Compound	Symmetry	Case	Functional	Remark	Result	measured
ordered Ge₀.₁₂₅Si₀.₈₇₅	Pm	-	r2SCAN	-	unit cell dimension a 6.369 Å; lattice constant b 3.850 Å; lattice constant c 6.667 Å; calculated density 2.735 g/cm3; mean nearest-neighbor separation 2.357 Å; β angle of the conventional unit cell 90.00 deg	-
Zn₆GaAl₃O₁₂	Cm	uniaxial [001] strain of +1%	PBE0	-	computed electronic band gap 3.91 eV	-
Mg4SnSiO8	F-43m	-	rigid-ion Morse (force field)	-	cell volume per atom 10.8 A^3/atom	-
TaSiCSn	Pmm2	under an applied pressure of 20 GPa	LDA	-	density of states within about 0.2 eV of the Fermi energy 0.442 states/eV per atom	-
PtCoGeSi	Pm	-	PBEsol	-	calculated density 10.71 g/cm3; mean nearest-neighbor separation 2.334 Å; unit cell dimension a 5.360 Å; lattice constant b 3.426 Å; lattice constant c 5.993 Å; β angle of the conventional unit cell 90.62 deg	-
HfSnSe₄	Imma	-	r2SCAN	-	cell volume per atom 26.8 A^3/atom	-
AlTaO4	P-4m2	-	GW (G0W0@LDA)	-	computed direct gap E_g,dir 4.926 eV	-
Ge₂CO₂	I-4m2	biaxial ε_∥ = -1%, (001) plane	PBE+D3(BJ)	-	computed electronic band gap 1.49 eV	-
cubic Li3Bi	Fm-3m	-	PET-OMat-S (machine-learned potential)	-	lowest zone-center optical phonon frequency (negative if imaginary) 150.7 1/cm	-
MoRu	R-3m	on the lattice of TaRu	PBEsol	-	density of states within about 0.2 eV of the Fermi energy 1.236 states/eV per atom; ⟨v_F⟩ 4.984 10⁵ m/s	-
TaMo₂CrN₄	P-6m2	-	r2SCAN	-	density of states within about 0.2 eV of the Fermi energy 0.464 states/eV per atom	-
platinum silicide	Pnma	same cell size and shape as NiSi	PBE	-	density of states within about 0.2 eV of the Fermi energy 0.207 states/eV per atom	-
Ti₂PtNiSi₂	Pmn2₁	biaxial ε_∥ = -1.5%, (010) plane	PBEsol	-	unit cell dimension a 3.645 Å; lattice constant b 6.277 Å; lattice constant c 7.066 Å; calculated density 8.334 g/cm3; mean nearest-neighbor separation 2.400 Å; shortest bond length from Ni to its first coordination sphere 2.312 Å	-
Sb2S3	-	sheet, +2.4% uniaxial strain along a shortest lattice vector	PBEsol	-	energy relative to the unstrained structure 3.267 meV/atom; 2D uniaxial stress σ (positive in tension) 1.682 N/m	-
titanium disulfide	P-3m1	-	LDA	-	⟨v_F⟩ 3.576 10⁵ m/s	-
cubic lead zirconate	-	under an applied pressure of 4 GPa	PBEsol	-	cell volume per atom 13.9 A^3/atom	PbZrO3 (Pbam) at ambient pressure: volume = 14.25 Å³/atom (300 K, diffraction)
Ga₄AsPSb₂	P-4m2	shear strain of +3.38% between the [110] and [001] directions	PBE	-	mean nearest-neighbor separation 2.519 Å; shortest bond length from P to its first coordination sphere 2.453 Å; first-shell P bond distance (max.) 2.477 Å	-
TiGe	P63/mmc	-	r2SCAN	-	density of states within about 0.2 eV of the Fermi energy 0.269 states/eV per atom; ⟨v_F⟩ 3.386 10⁵ m/s	-
BeZn₄S₅	I-4m2	same cell size and shape as BeZn₄Se₅	PBE	-	mean nearest-neighbor separation 2.419 Å; average distance from the S site to its 4 nearest neighbors 2.435 Å	-
Fe₂Co	Fmmm	+1.5% biaxial strain parallel to (010), zero out-of-plane strain	PET-OMat-S (machine-learned potential)	-	energy relative to the unstrained structure 6.226 meV/atom; mean in-plane normal stress in the tension-positive convention 5.690 GPa	-
ScGaO3	R3c	-	PBEsol	-	elastic stiffness constant C33 253.4 GPa; elastic stiffness constant C44 74.48 GPa; Poisson's ratio (Hill) 0.318; longitudinal sound speed in the polycrystalline material 7.553 km/s; polycrystalline shear wave velocity 3.902 km/s; θ_D from the mean sound velocity 592.6 K	-
ordered Ga₀.₅Al₀.₅P	Ima2	-	MACE-MPA-0 (machine-learned potential)	-	cell volume per atom 20.8 A^3/atom	-
CaSc₂Si₂	P4mm	-	PET-OMAD-S (machine-learned potential)	-	cell volume per atom 28.9 A^3/atom	-
cobalt niobate	P4₂/mnm	-	LDA	-	total magnetic moment per atom 0.33 μ_B/atom	-
zinc-blende InAs	F-43m	-1.2% biaxial strain in the (111) plane	PBEsol	-	cell volume per atom 27.8 A^3/atom	unstrained InAs (F-43m): volume = 27.79 Å³/atom (diffraction)
hexagonal boron nitride	-	biaxial ε_∥ = +2%, (0001) plane	LDA	-	m_e* 0.50 m0	-
niobium oxytrichloride	P-42₁m	uniaxial [100] strain of +2.4%	rev-vdW-DF2	doubtful	hole effective mass (harmonic mean over directions) 2.410 m0	-
Al2Se3	P61	-	r2SCAN	doubtful: it includes the strain energy of another functional's geometry	E_form -0.99 eV per atom	Al2Se3 (phase not stated): formation enthalpy = -1.17 eV/atom (298 K)
rhombohedral FeF3	R-3c	+3% biaxial strain in the (0001) plane	HSE03	-	total magnetic moment per atom 0.00 μ_B/atom	-
normal spinel magnesium orthostannate	-	under an applied pressure of 2.5 GPa	PBEsol	-	lowest zone-center optical phonon frequency (negative if imaginary) 148.0 1/cm; average electronic part of the relative permittivity 3.836; direction-averaged n(0) 1.958; signed birefringence (n_ε − n_ω) 0.000	-
FeInO2Cl2	-	sheet	PBEsol	-	largest on-site spin moment 3.859 μB	-
Li2MgNb2O7	I4/mmm	-	WC	doubtful	hole effective mass (harmonic mean over directions) 2.056 m0	-